FeCuSi (space group Cmcm) was studied in DFT (PBEsol), where its volume equals 11.1 Å³/atom.

Within MACE-MPA-0 (machine-learned potential), Ti5Mo4Co (space group P4/mmm) is found to have a volume of 15.3 Å³/atom.

Within DFT (PBEsol), RuCuAl (space group Imma) is found to have a volume of 12.7 Å³/atom.

Within HISS, V3Ga (space group P63/mmc) is found to have a volume of 13.4 Å³/atom.

Mg3RhO6 (space group R-3) was studied in PET-OMat-S (machine-learned potential), where its volume equals 11.1 Å³/atom.

Within SCAN+rVV10, YSeF (space group C2/m) is found to have a volume of 21.0 Å³/atom. When YSeF (Pnma) is measured, the volume is 21.28 Å³/atom (diffraction).

Ca3ZnO (space group Pm-3m) (+1% biaxial strain in the (110) plane) was studied in DFT-LDA, where its volume equals 20.9 Å³/atom.

MgGaAlSe2TeS (space group P1) (67% unlike-species pairs, P1 ordering) was studied in HSE06 hybrid DFT, where its volume equals 26.5 Å³/atom.

Within r2SCAN meta-GGA, ordered Si2.5Ge1.5C (space group R3m) is found to have a volume of 16.6 Å³/atom.

LaScOSe2 (space group P4/nmm) was studied in DFT (PBEsol), where its volume equals 21.5 Å³/atom.

ZrTa2Fe3 (space group P4/mmm) was studied in r2SCAN meta-GGA, where its volume equals 15.0 Å³/atom.

Within DFT (PBEsol), LuPo (space group P63/mmc) is found to have a volume of 29.2 Å³/atom. Experimentally, LuPo (Fm-3m) has a volume of 29.20 Å³/atom (diffraction).